Calculated properties

crystal	space group	case	experiment	method	atomic volume [Å3/atom]
TeSeO3	Pnma	-	-	r²SCAN	15.0
PdCl2 (palladium chloride)	P4/mmm	-	PdCl2 (Pnnm): volume 23.33 Å³/atom (diffraction)	PBE	33.8
CsAuCl2	R-3m	-	-	PBE	36.4
Ni2K5O6	Cm	-	-	r²SCAN	20.9
C7H8S2	P1	-	-	r2SCAN+D4	11.2
NiPd4Cu3	Im-3m	no spin	-	r²SCAN	13.1
AlCoLu	R-3m	-	-	r²SCAN	16.8
B14Se5	Cm	-	-	r2SCAN+rVV10	12.9
InCsSe2	I4/mcm	-	-	r2SCAN+rVV10	32.7
NaAu (sodium auride)	P6_3/mmc	-	-	r²SCAN	21.2
MgAl2Cl8 (magnesium tetrachloroaluminate)	C2/c	-	-	r2SCAN+rVV10	25.3
Ti2MnI6	P-3m1	-	-	r2SCAN+U+rVV10	34.3